Ti4NbCu3 [P4/mmm] by GGA-PBEsol => spin polarisation near the Fermi level 1.95 %, largest spin moment on one atom 0.606 μB
monoclinic SnBePbMgTe<sub>4</sub> [P2/m] by r²SCAN => lowest optical phonon at the zone centre (negative if imaginary) -169.7 cm⁻¹
cubic platinum monogermanide (PtGe) [P2<sub>1</sub>3] by GGA-PBEsol => volume 16 Å³ per atom [expt.: PtGe (Pnma): volume = 16.14 Å³/atom (diffraction)]
Li2Lu2STe3 [C2] by GGA-PBEsol (remark: doubtful) => hole mass (harmonic mean over directions) 1.637 m_e
rhombohedral In<sub>2</sub>Zn<sub>2</sub>CdO<sub>6</sub> [R3m], at 10 GPa by HSE => calculated band gap 2.2 eV
Mg2Cd2ZnS5 [Cm] by GGA-PBEsol => volume 23 Å³ per atom
tetragonal Mg<sub>2</sub>K<sub>2</sub>SbP [P4mm], superlattice with a 1 + 1 repeat by r²SCAN => mean electron effective mass 0.25 electron masses
tetragonal Be<sub>2</sub>SSe [I-42d] by PBEsol+D3 => calculated smallest direct gap 4.247 eV
tetragonal PtRhIr<sub>2</sub> [I-4m2] by r2SCAN-L => density of states within about 0.2 eV of the Fermi level 1.097 states/eV per atom, mean Fermi velocity 4.591 10⁵ m/s
Na3LiZr2Se6 [C2/m] by r²SCAN => density 4.359 g/cm³, mean distance to the nearest neighbour 2.743 Å, lattice constant a 6.955 Å, lattice constant b 11.97 Å, lattice constant c 7.049 Å, β of the conventional cell 108.2 °
Hf2SSe2Te [P3m1] by SCAN+rVV10 => density of states within about 0.2 eV of the Fermi level 0.197 states/eV per atom
rhombohedral SrBa<sub>2</sub>H<sub>3</sub>O<sub>3</sub>Br<sub>3</sub> [R3] by MACE-MPA-0 (machine-learned potential) => formation energy -2.2 eV per atom
W2CoNi [Pmm2], on the lattice of W2RuNi by SevenNet-l3i5 (machine-learned potential) (remark: without LO-TO splitting) => highest zone-center phonon frequency 227 cm⁻¹
tetragonal NiCu<sub>3</sub> [I4/mmm], at the lattice parameters of Cu<sub>3</sub>Al by r²SCAN => mean distance to the nearest neighbour 2.558 Å, mean distance from the Ni site to its 12 nearest neighbours 2.574 Å
TiCuZnGa [Pmmm] by GGA-PBEsol => bulk modulus 129 GPa
trigonal HgCdSeTe [P3m1] by Stillinger-Weber (force field) => bulk modulus 47 GPa
tetragonal AlMnRh<sub>2</sub> [P4/mmm] by HSE => net magnetic moment 1.2 μB per atom
ScAuGe [P63mc], -1% uniaxial strain along [11-20] by GGA-PBEsol => lattice constant a 4.318 Å, lattice constant c 6.799 Å, density 9.593 g/cm³, mean distance to the nearest neighbour 2.653 Å, shortest distance from Ge to its first shell of neighbours 2.569 Å, longest distance from Ge to its first shell of neighbours 3.234 Å [expt.: unstrained ScAuGe (P63mc): a = 4.308 Å (Guinier powder X-ray diffraction)]
rhombohedral LiGePSe [R3m] by PET-OMat-S (machine-learned potential) => elastic constant C44 11.59 GPa, Poisson's ratio (Hill average) 0.290, longitudinal speed of sound in a polycrystal 4.188 km/s, transverse speed of sound in a polycrystal 2.275 km/s, elastic Debye temperature 269.4 K
trigonal Ti<sub>3</sub>Te<sub>5</sub>Se [P31m] by LDA (remark: doubtful: it includes the strain energy of another functional's geometry) => energy of mixing from TiTe2 and TiSe2 in the P-3m1 structure 4.281 meV/atom
tetragonal SnGaCo<sub>2</sub>Fe<sub>8</sub> [I4/mmm] by TM (remark: doubtful: it includes the strain energy of another functional's geometry) => formation energy 0.0 eV per atom
In3As2Sb [P3m1] by GGA-PBEsol => formation energy -0.1 eV per atom
monoclinic HgCdMg<sub>2</sub>Se<sub>4</sub> [Pm] by HSE => calculated smallest direct gap 1.751 eV
rhombohedral RhZnF<sub>6</sub> [R-3], +0.8% biaxial strain parallel to (0001) by GGA-PBEsol => net magnetic moment 0.1 μB per atom
tetragonal AgPtHf<sub>4</sub> [P4/mmm] by MACE-MPA-0 (machine-learned potential) => elastic constant C44 84.47 GPa, Poisson's ratio (Hill average) 0.329, longitudinal speed of sound in a polycrystal 3.876 km/s, transverse speed of sound in a polycrystal 1.958 km/s, elastic Debye temperature 240.9 K
Pt2AgIn [P4/mmm] by PET-OMat-S (machine-learned potential) (remark: without LO-TO splitting) => highest zone-center phonon frequency 173 cm⁻¹
trigonal Bi<sub>4</sub>Hg<sub>3</sub>CdAs<sub>4</sub> [P3m1] by GGA-PBEsol => bulk modulus 41 GPa
rhombohedral strontium titanate (SrTiO<sub>3</sub>) [R-3], +1.5% biaxial strain parallel to (10-10) by PET-OMAD-S+D3(BJ) (machine-learned potential) => energy relative to the unstrained cell 3.560 meV/atom, mean in-plane stress, positive in tension 2.947 GPa
monoclinic AsTe<sub>2</sub> [C2/m], strained +3% in shear between [001] and [010] by PET-OMat-S (machine-learned potential) => energy relative to the unstrained cell 0.392 meV/atom, shear stress 0.145 GPa
rhombohedral IrNaF<sub>6</sub> [R-3], +1.5% [1-100] uniaxial strain by r²SCAN (remark: doubtful: the cells may be in different spin or electronic states, so their differences needn't come from the stated change; without LO-TO splitting) => highest zone-center phonon frequency 670 cm⁻¹
rhombohedral FeBiB<sub>2</sub>O<sub>6</sub> [R-3] by r2SCAN+rVV10 (remark: not the ground state) => formation energy -2.1 eV per atom
tetragonal Ag<sub>3</sub>YMg<sub>2</sub> [P4/mmm] by HSE12s => calculated band gap 0.0 eV